DFT results

BiK3As6Se12 (space group P-3, No. 147), -1% strain applied along the [1-100] axis by r2SCAN meta-GGA -> conduction-band effective mass 0.36 m0
Mg3S2Te (space group P-3m1, No. 164), -3% strain applied along the [11-20] axis by r2SCAN meta-GGA -> average volume per atom 19.9 Å³ per atom
Na3Mn2BiO6 (space group C2/m), at 15 GPa by PBEsol+U -> total magnetic moment per atom 0.00 μB per atom
ordered In0.8Al0.2P0.4Sb0.6 (space group Imm2, No. 44) by DFT (PBEsol) -> theoretical energy band gap 0.00 eV
Al2PtRu (space group P4/mmm, No. 123) by PET-OMat-S (machine-learned potential) -> lowest Γ-point phonon frequency excluding acoustic modes (imaginary reported as negative) 131.2 cm-1
Zn7V (space group Fm-3m, No. 225) by SevenNet-0 (machine-learned potential) -> Voigt–Reuss–Hill shear modulus 20.31 GPa, Hill-averaged Young's modulus 57.13 GPa, elastic constant C11 131.5 GPa, elastic constant C12 88.53 GPa, elastic constant C13 85.40 GPa, elastic constant C33 133.9 GPa
NiMoV2 (space group P4/mmm, No. 123), 3 GPa by DFT-LDA -> theoretical energy band gap 0.00 eV
scheelite-type CaMoO4 (space group I41/a) by r2SCAN meta-GGA -> average volume per atom 13.0 Å³ per atom; vs expt.: volume = 12.98 Å³/atom (diffraction)
PbGe4SiN8 (space group I-4), +1.6% uniaxial strain along [001] by HSE06 hybrid DFT -> mean transverse normal strain -0.584 %
EuAu (space group Cmcm), -0.8% biaxial strain in the (001) plane by DFT (PBEsol) -> total magnetic moment per atom 3.56 μB per atom
TeAsBr (space group P21/m, No. 11) by DFT-LDA -> hole conductivity effective mass (directional harmonic mean) 0.856 m0
GaAl5As6 (space group Pmm2), +2.4% biaxial strain in the (001) plane by DFT (PBEsol) -> cell length a 4.116 angstrom, cell length b 12.35 angstrom, lattice parameter c 5.528 angstrom, mass density 3.867 g/cm³, average nearest-neighbour interatomic distance 2.478 angstrom, smallest first-neighbour distance of aluminum 2.476 angstrom
Cu2Pt3 (space group R-3m, No. 166) by r2SCAN meta-GGA -> elastic constant C33 323.0 GPa, elastic constant C44 41.22 GPa, Poisson's ratio (Hill) 0.358, speed of sound (longitudinal, polycrystalline) 4.354 km/s, transverse acoustic velocity v_T in polycrystalline form 2.046 km/s, θ_D from the mean sound velocity 284.6 K
CuAu-ordered CuInS2 (space group P-4m2) by rMS-RPBEl -> theoretical energy band gap 0.15 eV; vs expt.: CuInS2 (chalcopyrite, I-42d): band gap = 1.5 eV (298 K)
GaFe9Sc2 (space group P4/mmm, No. 123) by HSE06 hybrid DFT -> density of states N(E) averaged over approximately E_F ± 0.4 eV 0.441 states/eV per atom, spin polarization near the Fermi level -43.94 %, highest spin moment of any atom 2.865 μB
IrLaC2 (space group P41, No. 76) by PET-OMat-S (machine-learned potential) -> B_0 153 GPa
CuSc2O4 (space group I4/mmm, No. 139) by DFT (PBEsol) -> density of states N(E) averaged over approximately E_F ± 0.2 eV 0.088 states/eV per atom
ordered IrPdSb0.5As0.5 (space group P4mm, No. 99) by HISS -> density of states N(E) averaged over approximately E_F ± 0.2 eV 0.112 states/eV per atom
indium(III) arsenate (space group P21/c, No. 14) by rSCAN -> enthalpy of formation -1.56 eV/atom; vs expt.: InAsO4 (phase not stated): formation enthalpy = -233.8 kcal/mol, or -1.69 eV/atom (298 K)
Sc2Pb2O5 (space group C2/m, No. 12) by r2SCAN meta-GGA -> enthalpy of formation -2.57 eV/atom
AlPd2Pt (space group Fmmm, No. 69), +2% strain applied along the [100] axis by EAM (force field) (remark: doubtful) -> average volume per atom 15.0 Å³ per atom
C2H6N10O2 (space group P-1, No. 2), under biaxial strain of +1% in the (001) plane by rVV10 -> average volume per atom 8.9 Å³ per atom; vs expt.: unstrained C2H6N10O2 (P-1): volume = 8.73 Å³/atom (153 K, diffraction)
Ni3PtCo2 (space group P3m1, No. 156), under biaxial strain of -2.4% in the (0001) plane by DFT (PBEsol) -> ε_⊥ (normal to the (0001) plane) 1.550 %
IrFe3N (space group Pm-3m, No. 221) by vdW-DF-C09 -> density of states N(E) averaged over approximately E_F ± 0.2 eV 1.058 states/eV per atom, spin polarization near the Fermi level -15.31 %, highest spin moment of any atom 2.166 μB